crystal & symmetry & case & method & result & lab value \\
\hline
SrPbTi2O6 & P4mm & - & HSE & computed direct gap E_g^dir 3.70 eV; density 6.55 g/cm^3 & - \\
Pb4O3I2 & No. 21 & - & HSE & computed direct gap E_g^dir 1.70 eV & - \\
Tl2Zr(BO3)2 & No. 166 & - & HSE & computed direct gap E_g^dir 4.81 eV & - \\
Ce2AsON & No. 119 & - & HSE & computed direct gap E_g^dir 0.75 eV & - \\
Sr19V12O49 & P3 & no spin & r²SCAN & computed direct gap E_g^dir 1.78 eV & - \\
BaSnS2 & No. 9 & - & HSE & computed direct gap E_g^dir 2.32 eV; computed E_g^SOC 2.21 eV & BaSnS2 (monoclinic, P21/c): band gap 2.4 eV \\
SrSb2O2S2 & No. 2 & - & HSE & computed direct gap E_g^dir 1.85 eV & - \\
TlThNS & No. 164 & - & HSE & computed direct gap E_g^dir 2.57 eV; density 8.24 g/cm^3 & - \\
CaSnS2 & No. 141 & - & vdW-DF3-opt2 & computed direct gap E_g^dir 0.77 eV & - \\
AgGaSiSe4 & No. 82 & - & r²SCAN & computed direct gap E_g^dir 1.26 eV & - \\
anticotunnite Cs2Se & - & - & r2SCAN+rVV10 & computed direct gap E_g^dir 2.53 eV & - \\
Ce(HPO3)2 & No. 164 & - & HSE & computed direct gap E_g^dir 3.24 eV & - \\
Cs3Sn2Br9 & No. 164 & - & HSE & computed direct gap E_g^dir 0.92 eV & - \\
Cs2ThCl6 & No. 225 & - & GGA-PBEsol & computed direct gap E_g^dir 4.90 eV & - \\
Ca5As3H & No. 193 & NSP calculation & HSE & computed direct gap E_g^dir 1.16 eV; density 3.43 g/cm^3 & - \\
Hg6Sb2OF12 & P1 & - & HSE & computed direct gap E_g^dir 3.18 eV & - \\
HfOF2 & No. 123 & - & HSE & computed direct gap E_g^dir 5.60 eV; density 5.66 g/cm^3 & - \\
TiSn2O4 & No. 135 & - & r2SCAN+rVV10 & computed direct gap E_g^dir 1.23 eV & band gap 1.5 eV (powder, surface photovoltage spectroscopy) \\
Li5AsSe4Br2 & No. 38 & - & HSE & computed direct gap E_g^dir 2.31 eV; density 3.57 g/cm^3; E_compound − E_competing phases 16 meV atom⁻¹ & - \\
spinel Lu2MgSe4 & - & - & HSE & computed direct gap E_g^dir 2.27 eV & - \\
CdZnP2S6 & No. 146 & - & HSE & computed direct gap E_g^dir 3.51 eV & - \\
K2NiF6 & Fm-3m & - & HSE & computed direct gap E_g^dir 4.75 eV; density 3.01 g/cm^3 & - \\
montroydite (HgO) & - & - & r²SCAN & computed direct gap E_g^dir 1.88 eV & - \\
ScTaO4 & I41md & - & HSE & computed direct gap E_g^dir 5.12 eV & - \\